Computed values

ThGa2 (space group I41/amd) (+1.6% biaxial strain in the (001) plane) was studied in DFT (PBEsol) (remark: without LO-TO splitting), where its highest optical phonon frequency at Γ equals 267 cm-1. Within DFT (LDA), cubic BP (space group Fm-3m) is found to have a V/N of 9.7 A^3/atom. In experiments on BP (F-43m), the volume is 11.68 Å³/atom (diffraction).